Calculated properties

We ran SG4 on rock-salt SrO (+1% uniaxial strain parallel to [110]) and found that its mean atomic volume is 17.1 Å3/atom. In the lab, unstrained SrO (Fm-3m) shows a volume of 14.99 Å³/atom (diffraction).